Calculated properties

At the r²SCAN level, magnesium beryllium phosphide (MgBe2P2) [P-3m1] shows a length of lattice vector a of 3.644 angstrom and a unit cell dimension c of 6.203 angstrom. Experimentally, MgBe2P2 (P-3m1) has a = 3.65, c = 6.222 Å (Guinier X-ray powder diffraction). According to r2SCAN+D3(BJ), CuP2O4H4 [P21/c] has a length of lattice vector a of 7.035 angstrom, a unit-cell edge length b of 5.275 angstrom and a unit cell dimension c of 6.159 angstrom. Measurements on it find a = 7.219, b = 5.346, c = 6.252 Å (270 K, X-ray diffraction, on the paper's own axes).